Calculated properties

* Nb₃Mo₃RuRh (Pmm2): PBEsol (remark: without LO-TO splitting) ω_max(Γ) 314 cm-1
* GaAl₂N₃ (P3m1), +2% biaxial strain in the (0001) plane, other dimensions held: HSE06 computed band gap 4.08 eV; vs experiment: GaAl2N3 (alloy, P63mc): band gap = 4.87 eV (film, optical transmittance and reflectance)
* In4AuCu (I422): AM05 density of states within about 0.2 eV of the Fermi energy 0.379 states/eV per atom
* PbHg₄Se₅ (I4̄m2): r2SCAN formation energy from the elements -0.27 eV atom⁻¹
* FeCoNi₂ (P4/mmm), +2% biaxial strain in the (001) plane, other dimensions held: MACE-MPA-0 (machine-learned potential) softest optical mode frequency at q = 0 (negative if unstable) 166.9 cm-1
* ScLiO₂ (R3̄m): PET-OMat-S (machine-learned potential) (remark: doubtful: the cell is unstable against strain in DFT) C11 215.6 GPa, C12 63.76 GPa, C13 36.92 GPa, C33 286.2 GPa, C44 -17.09 GPa
* Mg₃BN₃ (P6₃/m), at 6 GPa: r2SCAN (remark: without LO-TO splitting) ω_max(Γ) 1036 cm-1
* ZnAlPSe (R3m), +0.8% biaxial strain in the (0001) plane: rSCAN computed band gap 2.49 eV
* La2Al2TeSe3 (Pm): TPSSh computed band gap 0.61 eV
* Mg3Cd3Se5Te (P3m1): optB88-vdW (remark: doubtful: it includes the strain energy of another functional's geometry) formation energy from the elements -0.92 eV atom⁻¹
* SbInF₆ (R3̄): r2SCAN0+SOC cell volume per atom 17.3 Å³ per atom
* BaPtAl2 (R3m): MS2 computed band gap 0.00 eV
* Ti5W3 (Cmmm): HSEsol density of states within about 0.2 eV of the Fermi energy 0.790 states/eV per atom
* MgAg2SiTe4 (I-4): PBEsol elastic Debye temperature θ_D 175.0 K
* LaAg₃Zn₂ (P6/mmm): SevenNet-0 (machine-learned potential) compression modulus 77 GPa
* CsRbLi₂HfSe₄ (P2): optB86b-vdW (remark: doubtful: it includes the strain energy of another functional's geometry) formation energy from the elements -1.35 eV atom⁻¹
* thortveitite-type Lu₂Si₂O₇: TPSSh computed band gap 5.92 eV; vs experiment: optical gap = 7.15 eV (10 K, exciton peak in synchrotron VUV luminescence excitation)
* Cu₂AlGaSe₂Te₂ (C2): LDA formation energy from the elements -0.40 eV atom⁻¹
* Ca₂Zn₂SiGe (C2/m): r2SCAN cell volume per atom 21.3 Å³ per atom
* SbNS2F6 (C2/m): rVV10 cell volume per atom 16.5 Å³ per atom
* Ga₂AlNAs₂ (Cm): PBEsol formation energy from the elements -0.35 eV atom⁻¹
* K₂TiF₆ (Fm3̄m): HSE06+BSE 50th-percentile optical transition energy 11.09 eV
* HfScPdAu3 (Imm2): PBEsol polycrystalline longitudinal elastic wave velocity v_l 4.069 km s⁻¹, polycrystalline transverse sound velocity 2.033 km s⁻¹, elastic Debye temperature θ_D 261.6 K
* C₆N₄ (P2₁/c): HSEsol computed E_g (direct) 3.065 eV
* Na₂SnZrS₄ (P2/m): PET-OMAD-S (machine-learned potential) formation energy from the elements -1.23 eV atom⁻¹
* NaFe₂BiO₆ (R3): AM05 magnetic moment per atom 0.69 Bohr magnetons per atom
* ordered Cd₀.₆Zn₀.₄Te (Imm2): Stillinger-Weber (force field) softest optical mode frequency at q = 0 (negative if unstable) 46.10 cm-1
* ZnTiN2 (I-42d), on the lattice of ZnHfN2: r2SCAN mean distance to the closest neighbouring atom 2.020 Å, mean Ti-site bond distance (CN = 4) 1.977 Å
* ordered Ge₀.₅Si₀.₅C (P4̄m2), +1% biaxial strain in the (001) plane: RS-DDH computed band gap 2.40 eV
* chalcopyrite MgGeP₂, +0.75% shear strain between [100] and [001]: HSE06 computed E_g (direct) 2.103 eV, strain energy E_s 0.196 meV atom⁻¹, σ_shear 0.379 GPa; vs experiment: unstrained MgGeP2 (sphalerite, F-43m): band gap = 2.0 eV
* ordered Ge₀.₅Si₁.₅C₃ (Cm): GFN1-xTB (tight binding) (remark: doubtful: it relaxed to a cell whose proportions differ from the given one's by over 8%) cell volume per atom 10.5 Å³ per atom
* LaHgS₂ (Pmma), on the lattice of LaAuS2: HSE06 computed band gap 0.00 eV